DFT results

Within RPBE+D3, a (001)-oriented surface of ordered Sn0.5Ge0.5O2 (space group P-421m) (12.2-Å-thick slab) is found to have an EA of 5.5 eV.
Within DFT (LDA), a (11-20)-oriented surface of PtPdNi2Si2 (space group P3m1) (7.7-Å-thick slab) is found to have a surface energy γ of 1.9 J/m².
delafossite PdCoO2 (space group R-3m) was studied in CHGNet 0.3.0 (machine-learned potential), where its volume per atom equals 11 A^3/atom.
Within SevenNet-l3i5 (machine-learned potential), GaAl2As3 (space group Immm) is found to have a ΔH_f of -0.2 eV/atom.
ordered Mg0.5Zn0.5GeO3 (space group Cm) was studied in DFT (PBEsol) (remark: doubtful), where its orientationally averaged effective hole mass (harmonic average) equals 4.059 m0.
A (100)-oriented surface of Rb2S3 (space group Cmc21) (7.4-Å-thick slab) was studied in HSE06@PBE, where its calculated energy gap equals 2.8 eV.
Within HSE06@PBE, a neutral germanium-on-silicon antisite in ordered Ge0.5Si0.5O2 (space group P-421m) (24-atom host supercell) is found to have a calculated largest energy gap near the Fermi level of 4.896 eV and a calculated HOMO-LUMO gap of 4.896 eV.
Within DFT (LDA), a (110)-oriented surface of L10 NiFe (space group P4/mmm) (8.7-Å-thick slab) (remark: doubtful: it includes the strain energy of another functional's geometry) is found to have a surface energy γ of 3.1 J/m².
Within DFT (r2SCAN), GaAl6N7 (space group R3m) is found to have a ΔH_f of -1.5 eV/atom.
Within PET-OMat-S (machine-learned potential), a substitutional gallium impurity in C (space group I41/amd) (1-in-32 doping, with -1% equibiaxial strain parallel to (001)) is found to have a substitution energy E_sub of 8.5 eV.
Within PET-MAD-S 1.6 (machine-learned potential), the (0001) surface of corundum-type In2O3 (space group R-3c) (14.6 Å film) is found to have a surface energy γ of 1.4 J/m².
CsYCdN2 (space group P-4m2) was studied in MACE-MPA-0 (machine-learned potential), where its K_0 equals 44 GPa.
A (001)-oriented surface of Hf3C2N (space group Immm) (4.9-Å-thick slab) was studied in DFT (PBE) (remark: doubtful: it includes the strain energy of another functional's geometry), where its surface energy γ equals 4.1 J/m².
Within DFT (r2SCAN), a neutral Sn vacancy (site 3 of 3) in Sn3Si7 (space group Cm) (30-atom cell) is found to have an average nearest-neighbor outward relaxation at the defect site of -0.610 Å and a displacement d_max of the most displaced host atom of 0.741 Å.
Within DFT (PBE), cubic Laves phase LaRu2 is found to have a lattice parameter along the a axis of 7.709 Å, a ρ of 9.890 g/cc, an average nearest-neighbor distance of 2.882 Å and an average bond length from Ru to its 6 closest atoms of 2.725 Å. In experiments on it, a = 7.702 Å (experimental value quoted from Compton and Matthias).
A (100)-oriented surface of MnP-type WP (space group Pnma) (5.8-Å-thick slab) was studied in SevenNet-0 (machine-learned potential), where its surface energy γ equals 1.9 J/m².